According to GFN1-xTB (tight binding), B2NP (No. 187) (remark: doubtful: it relaxed to a cell whose proportions differ from the given one's by over 8%; without LO-TO splitting) has a highest-frequency Γ mode without LO–TO splitting of 1361 cm⁻¹.

According to MACE-MPA-0 (machine-learned potential), a sheet of WTe2 (remark: without LO-TO splitting) has a highest-frequency Γ mode without LO–TO splitting of 234 cm⁻¹.

At the SevenNet-l3i5 (machine-learned potential) level, CoAgCu4 (No. 6) (remark: without LO-TO splitting) shows a highest-frequency Γ mode without LO–TO splitting of 265 cm⁻¹.

At the PET-MAD-S 1.6 (machine-learned potential) level, zinc-blende FeN (F-43m) (+2.4% biaxial strain in the (001) plane) (remark: without LO-TO splitting) shows a highest-frequency Γ mode without LO–TO splitting of 646 cm⁻¹.

According to DFT (PBE), Fe3Ag (No. 221) (remark: without LO-TO splitting) has a highest-frequency Γ mode without LO–TO splitting of 299 cm⁻¹.

According to AM05, fluorite calcium difluoride (remark: without LO-TO splitting) has a highest-frequency Γ mode without LO–TO splitting of 313 cm⁻¹. Experiment gives CaF2 (Fm-3m) a highest zone-centre phonon of 320 cm⁻¹ (fluorite, Raman spectroscopy).

According to PBE+D3(BJ), Ga2SeS (P-6m2) (remark: doubtful; without LO-TO splitting) has a highest-frequency Γ mode without LO–TO splitting of 342 cm⁻¹. Experimentally, GaSe0.5S0.5 (alloy, layered hexagonal, P63/mmc) has a highest zone-centre phonon of 340 cm⁻¹ (Raman spectroscopy).

According to BLYP, CaCuNiP2 (No. 119) (remark: without LO-TO splitting) has a highest-frequency Γ mode without LO–TO splitting of 333 cm⁻¹.

According to Stillinger-Weber (force field), ordered CdSe0.5Te0.5 (No. 115) (under biaxial strain of +1% in the (001) plane) (remark: without LO-TO splitting) has a highest-frequency Γ mode without LO–TO splitting of 240 cm⁻¹.

According to DFT (PBEsol), rutile GeO2 (P42/mnm) (at 5 GPa) (remark: without LO-TO splitting) has a highest-frequency Γ mode without LO–TO splitting of 844 cm⁻¹. In experiments on GeO2 (rutile-type, P42/mnm) at ambient pressure, the highest zone-centre phonon is 873 cm⁻¹ (300 K, micro-Raman spectroscopy).

At the PET-OMat-S (machine-learned potential) level, TiMoN2 (No. 156) (remark: without LO-TO splitting) shows a highest-frequency Γ mode without LO–TO splitting of 606 cm⁻¹.

At the PET-OMat-S (machine-learned potential) level, FeAu2Ni (No. 123) (remark: not the ground state; without LO-TO splitting) shows a highest-frequency Γ mode without LO–TO splitting of 206 cm⁻¹.

At the r2SCAN meta-GGA level, Y2CdS4 thiospinel (under biaxial strain of +0.5% in the (001) plane) (remark: without LO-TO splitting) shows a highest-frequency Γ mode without LO–TO splitting of 333 cm⁻¹.

According to DFT-LDA, hcp cobalt metal (No. 194) (remark: without LO-TO splitting) has a highest-frequency Γ mode without LO–TO splitting of 297 cm⁻¹.

According to DFT (PBE), InF3 (Pm-3m) (on the lattice of ScF3) (remark: without LO-TO splitting) has a highest-frequency Γ mode without LO–TO splitting of 636 cm⁻¹.

At the DFT (PBEsol) level, ordered W0.5Mo0.5O3 (No. 99) (under biaxial strain of -0.8% in the (001) plane) (remark: without LO-TO splitting) shows a highest-frequency Γ mode without LO–TO splitting of 1036 cm⁻¹.

At the r2SCAN+D4 level, Li3SI (No. 146) (remark: without LO-TO splitting) shows a highest-frequency Γ mode without LO–TO splitting of 483 cm⁻¹.

At the rVV10 level, ReAg2Cl6 (No. 148) (remark: not the ground state; without LO-TO splitting) shows a highest-frequency Γ mode without LO–TO splitting of 328 cm⁻¹.

According to DFT-LDA, C (carbon) (No. 227) (under biaxial strain of +3% in the (001) plane) (remark: without LO-TO splitting) has a highest-frequency Γ mode without LO–TO splitting of 1282 cm⁻¹. Experimentally, unstrained C (diamond, Fd-3m) has a highest zone-centre phonon of 1332 cm⁻¹ (single crystal, Raman).

At the MACE-MPA-0 (machine-learned potential) level, KInSe2 (No. 122) (remark: without LO-TO splitting) shows a highest-frequency Γ mode without LO–TO splitting of 206 cm⁻¹.

According to PET-OMat-S (machine-learned potential), YGaAl2N4 (No. 156) (remark: without LO-TO splitting) has a highest-frequency Γ mode without LO–TO splitting of 757 cm⁻¹.

At the PET-OMat-S (machine-learned potential) level, Pb5Ge7 (No. 5) (remark: doubtful: it relaxed to a cell whose proportions differ from the given one's by over 8%; without LO-TO splitting) shows a highest-frequency Γ mode without LO–TO splitting of 198 cm⁻¹.

According to PET-OMAD-S (machine-learned potential), TaSi2 (tantalum disilicide) (No. 139) (at the lattice parameters of ZrSi2) (remark: without LO-TO splitting) has a highest-frequency Γ mode without LO–TO splitting of 260 cm⁻¹.

According to PET-OMAD-S (machine-learned potential), MgHgZn2O4 (P3m1) (+2.25% shear strain between [0001] and [1-100]) (remark: without LO-TO splitting) has a highest-frequency Γ mode without LO–TO splitting of 588 cm⁻¹.

At the PET-OMat-S (machine-learned potential) level, rutile tin(IV) oxide (No. 136) (-3% strain applied along the [001] axis) (remark: without LO-TO splitting) shows a highest-frequency Γ mode without LO–TO splitting of 713 cm⁻¹. Experimentally, unstrained SnO2 (rutile, P42/mnm) has a highest zone-centre phonon of 777 cm⁻¹ (single crystal, B2g mode).

According to PET-MAD-S 1.6 (machine-learned potential), CuAu2Sb2 (I4/mmm) (remark: without LO-TO splitting) has a highest-frequency Γ mode without LO–TO splitting of 183 cm⁻¹.

According to DFT (PBEsol), TiO2 (titanium(IV) oxide) (No. 154) (+2.4% (11-20) biaxial strain, out-of-plane dimension fixed) (remark: without LO-TO splitting) has a highest-frequency Γ mode without LO–TO splitting of 934 cm⁻¹. Experimentally, unstrained TiO2 (rutile, P42/mnm) has a highest zone-centre phonon of 826 cm⁻¹ (Raman).

At the PET-OMat-S (machine-learned potential) level, CoPtB (No. 69) (remark: doubtful: it relaxed to a cell whose proportions differ from the given one's by over 8%; without LO-TO splitting) shows a highest-frequency Γ mode without LO–TO splitting of 434 cm⁻¹.

According to PET-OMat-S (machine-learned potential), TaW (No. 65) (under biaxial strain of +2.4% in the (001) plane) (remark: without LO-TO splitting) has a highest-frequency Γ mode without LO–TO splitting of 179 cm⁻¹.

At the rigid-ion Morse (force field) level, Zn4GeSiO8 (No. 156) (remark: without LO-TO splitting) shows a highest-frequency Γ mode without LO–TO splitting of 897 cm⁻¹.

According to DFT (PBE), Li2TaNbO6 (No. 148) (remark: without LO-TO splitting) has a highest-frequency Γ mode without LO–TO splitting of 868 cm⁻¹.

According to PET-OMat-S (machine-learned potential), InGaAl2P4 (No. 156) (remark: without LO-TO splitting) has a highest-frequency Γ mode without LO–TO splitting of 433 cm⁻¹.